First-principles data

crystal, space group, case, method, calculated band gap [eV], expt.
wurtzite AgBr, -, "(11-20) slab, 8.7 Å thick film", PBE0+D3(BJ), 3.63, "bulk AgBr (Fm-3m): band gap 2.5 eV (powder, UV-vis diffuse reflectance)"
rhombohedral In₂PAs, R3m, "(11-20) slab, 6.4 Å thick film", PBE+D3(BJ), 0.63, -
trigonal CrPCl, P3m1, "isolated sheet, thickness of 4 layers", rev-vdW-DF2, 0.00, -
rhombohedral Sc₂O₃, R-3c, -, vdW-DF2, 4.20, Sc2O3 (Ia-3): band gap 5.7 eV
K2MgCrF6, I4/mmm, -, GGA-PBE, 1.23, -
GaH3, Fd-3m, -, HSE06@PBE, 1.16, -
monoclinic AlGaInN₃, P2₁, -, PBE0@PBE, 3.52, -
monoclinic ZrSiN₂O, Cm, -, HSE06@PBE, 4.31, -
TlGaSe2, I4/mcm, -, PW91, 0.30, "TlGaSe2 (monoclinic, C2/c): band gap 1.95 eV (indirect)"
KO3Cl, -, "(010) film, about 8 Å thick, with Se for the outermost O", HSE06@PBE, 3.53, -
orthorhombic Cd₄SSe₃, Pmm2, -, PBE0, 2.43, -
Sc3Ga2N5, C2/m, "(001) surface, 19.7 Å film", GGA-PBEsol, 1.05, -
GeAs, -, isolated sheet, HSE06@PBE, 2.13, -
cubic BaSnO3, Pm-3m, -, TPSS, 0.64, band gap 3.1 eV (perovskite)
rhombohedral Au₆AsPS₆, R3, -, HSE06@PBE, 2.14, -
rhombohedral ZnCaO₂, R-3m, "(11-20) slab, 8.0 Å thick film", HSE03, 2.51, -
rhombohedral ScHoSb₂, R-3m, -, GGA-PBEsol, 0.00, -
trigonal Ga₂NP, P3m1, -, LDA, 0.00, -
BaSrZrSnO6, F-43m, -, HSE, 6.31, -
trigonal In₂AlGa₃N₆, P31m, -, PBEsol0, 3.07, -
cubic InAgKCsBr₆, F-43m, -, HSE, 1.16, -
monoclinic Ge₄Si, C2/m, "(001) slab, 8.5-Å-thick slab passivated with hydrogen", HSE06@PBE, 2.03, "bulk Ge0.8Si0.2 (diamond, random alloy, Fd-3m): band gap 0.85 eV (300 K)"
Cd2NF, R-3m, -, LDA, 0.00, "Cd2NF (alloy, Fm-3m): optical gap 2.48 eV (298 K, UV-vis diffuse reflectance)"
tetragonal ZrO₂, P4₂/nmc, "(100) slab, 9.0 Å thick film", HSE06@PBE, 4.74, "bulk ZrO2 (tetragonal, P42/nmc): band gap 5.8 eV"
rhombohedral Al₂SeS, R3m, "isolated sheet, thickness of 2 layers", HSE06+D3(BJ), 2.48, -
Zn2CdS3, Cmc21, "(100) surface, 5.9 Å film", HSE06@PBE, 3.68, -
cubic OsMg₂H₆, Fm-3m, "(111) slab, 11.5 Å thick film", GGA-PBEsol, 3.22, -
GaAlAsSb, P3m1, "(11-20) surface, 4.2 Å film", GGA-PBE, 1.64, -
Si2CGe, R3m, "(11-20) surface, 7.1 Å film", PW91, 0.00, -
rhombohedral AlCoO₃, R-3, "(11-20) slab, 4.8 Å thick film", GGA-PBEsol, 0.16, -
LiCoAs, P4/nmm, "(001) surface, 6.1 Å film", GGA-PBE, 0.00, -
wurtzite AlP, -, "(11-20) slab, 3.9 Å thick film", LDA, 2.12, "bulk AlP (F-43m): band gap 2.45 eV (300 K, indirect)"